{"compound": "2H-SnS2", "space_group": "P-3m1", "system": "sheet, 2 layers", "method": "PBEsol+D3(BJ)", "theoretical band gap [eV]": 1.5, "experiment": "SnS2 (P-3m1): band gap 2.27 eV (monolayer)"}
{"compound": "ordered Cs2Hf0.5Zr0.5I0.5Br5.5", "space_group": "Cm, #8", "method": "PET-OMat-S+D3(BJ) (machine-learned potential)", "shear modulus (Hill average) [GPa]": 5.51, "Young's modulus (Hill average) [GPa]": 14.18, "highest zone-centre vibration of the computed cell [cm⁻¹]": 237.4, "energy of mixing from Cs4HfZrI12 and Cs4HfZrBr12 in the R-3m structure [meV/atom]": 3.018, "Poisson's ratio (Hill average)": 0.288, "longitudinal speed of sound in a polycrystal [km/s]": 2.015}
{"compound": "wurtzite aluminum arsenide(11-20) surface", "system": "12.0 Å thick film", "method": "PW91", "electron affinity [eV]": 3.9, "experiment": "AlAs (F-43m): electron affinity 3.5 eV (300 K)"}
{"compound": "MnP-type palladium monosilicide(100) surface", "system": "11.1 Å thick film", "method": "PW91", "remark": "doubtful: it includes the strain energy of another functional's geometry", "surface energy [J/m2]": 1.5}
{"compound": "rubidium nickel chloride", "space_group": "P6_3/mmc, #194", "method": "HSE06", "largest spin moment on one atom [μB]": 1.683, "experiment": "ordered moment 1.6 μB (for Ni, extrapolated to 0 K)"}
{"compound": "hcp Ag", "space_group": "P63/mmc", "system": "(10-10) surface, 7.5 Å film", "method": "r²SCAN", "remark": "doubtful: it includes the strain energy of another functional's geometry", "surface energy [J/m2]": 0.9, "experiment": "Ag (Fm-3m): mean surface energy 1.14 J/m² (crystal-vapour)"}
{"compound": "CaNa4CS", "space_group": "P-6m2, #187", "system": "Cl substitutional on S (Cl_S), sublattice concentration 1/4", "method": "LDA", "remark": "doubtful: it includes the strain energy of another functional's geometry", "substitution energy [eV]": -0.5}
{"compound": "ordered Ge0.75Si0.25", "space_group": "P-1, #2", "system": "Mn substitutional on Si (Mn_Si), sublattice concentration 1/8", "method": "PBEsol", "net spin moment of the cell [μB]": 3, "largest spin moment on one atom [μB]": 2.971}
{"compound": "ordered ZnGa0.5Al0.5InO4", "space_group": "C2/m, #12", "method": "PBE", "energy of mixing from Zn2GaAl3O8 and Zn2GaIn3O8 in the R-3m structure [meV/atom]": 33.20}
{"compound": "Ta2PdS3Se3", "system": "nanosheet", "method": "PBE", "density of states within about 0.4 eV of the Fermi level [states/eV per atom]": 0.147}
{"compound": "ordered In0.75Ga0.25N(010) surface", "space_group": "Cm, #8", "system": "8.6 Å thick film", "method": "SCAN", "electron affinity [eV]": 4.8}
{"compound": "Al3Cu", "space_group": "Pm-3m, #221", "method": "PBEsol", "lattice constant a [Å]": 3.888, "density [g/cm³]": 4.083, "mean distance to the nearest neighbour [Å]": 2.749, "shortest distance between two atoms [Å]": 2.749}
{"compound": "MoSSe", "space_group": "P-6m2, #187", "system": "neutral vacant S site (Va_S), 24-atom host supercell, chemical potentials taken from the elemental phases", "method": "optB86b-vdW", "remark": "doubtful: it includes the strain energy of another functional's geometry", "formation energy [eV]": 3.5}
{"compound": "TiMoS2Te2", "space_group": "P3m1", "system": "P substituting for S (next to 3 Mo), 1 in 8", "method": "MACE-MPA-0 (machine-learned potential)", "remark": "doubtful: it includes the strain energy of another functional's geometry", "substitution energy [eV]": 1.1}
{"compound": "nickel(II) oxide", "system": "(001) thin film, roughly 10 Å in thickness, outermost Ni sites occupied by Cu", "method": "PBEsol", "remark": "doubtful", "largest spin moment on one atom [μB]": 1.013}
{"compound": "CoBa2O4", "space_group": "Pnma, #62", "method": "HSE06", "remark": "not the ground state", "theoretical gap between filled and empty levels [eV]": 2.793, "largest spin moment on one atom [μB]": 3.028, "experiment": "CoBa2O4 (monoclinic, P21/c): ordered moment 2.69 μB (single crystal, for Co, 5 K, single-crystal neutron diffraction)"}